DFT results

formula & space group & system & theory & remark & result & experiment \\
\hline
tin lead silicide (Sn2PbSi) & P-6m2, No. 187 & - & r²SCAN & - & min. optical phonon freq. at Γ (imag. as negative) 20.37 cm^-1 & - \\
Ca-Mg-Sc-In compound CaMgScIn & F-43m, No. 216 & - & optB88-vdW & - & formation enthalpy -0.3 eV/atom & - \\
magnesium beryllium selenide (MgBeSe2) & Cm, No. 8 & - & GGA-PBEsol & doubtful & conduction-band effective mass 0.43 m0 & - \\
tantalum aluminum carbide (Ta3AlC2) & P6_3/mmc, No. 194 & at 16 GPa & GGA-PBEsol & - & DOS within ~0.4 eV of E_F 0.161 states/eV per atom & - \\
LaPdP & P-6m2 & - & TPSS & - & volume per atom 21 Å3/atom & - \\
SbP3S2Se4 & Cm, No. 8 & - & rVV10 & doubtful: the gap is so narrow that the bands may be inverted & directional harmonic mean hole mass ⟨1/m_h*⟩⁻¹ 0.486 m0 & - \\
MAX-phase V2GeC & - & - & vdW-DF2 & - & volume per atom 13 Å3/atom & - \\
HfZrSi2O8 & I-4, No. 82 & +2.4% biaxial strain in the (001) plane, other dimensions held & PET-OMat-S (machine-learned potential) & - & strain energy 20.72 meV atom⁻¹; half-trace of the in-plane stress tensor (compression negative) 13.12 GPa & - \\
Ti2W2GeSi & P4mm, No. 99 & - & r²SCAN & - & volume per atom 16 Å3/atom & - \\
L12 VPd3 & - & - & HSE06 & doubtful & volume per atom 15 Å3/atom & VPd3 (I4/mmm): volume = 14.34 Å³/atom (diffraction) \\
lanthanum lutetium niobium oxide (LaLuNb2O8) & Cm, No. 8 & +2% biaxial strain in the (001) plane & r2SCAN+rVV10 & - & calculated band-gap energy 3.1 eV & - \\
NaCl-type magnesium selenide & - & - & r²SCAN & - & bulk elastic modulus 67 GPa & bulk modulus = 62.8 GPa (powder, energy-dispersive X-ray diffraction under pressure) \\
CaYPt4In2 & P-6m2 & - & BLYP & - & formation enthalpy -0.9 eV/atom & - \\
scheelite-type hafnium germanate & - & +1.2% biaxial strain in the (001) plane & r²SCAN & without LO-TO splitting & highest phonon wavenumber at q = 0 (without LO–TO splitting) 780 cm^-1 & - \\
Hf-Ag-Cu compound Hf2AgCu & P4mm, No. 99 & - & LDA & - & volume per atom 17 Å3/atom & - \\
gamma-yttrium pyrosilicate & - & - & r2SCAN+D3(BJ) & - & mean electronic dielectric constant ε_∞ 3.088; n_avg (long-wavelength limit, mean over directions) 1.757 & Y2Si2O7 (phase not stated): refractive index = 1.744 (at 589 nm, greatest principal value) \\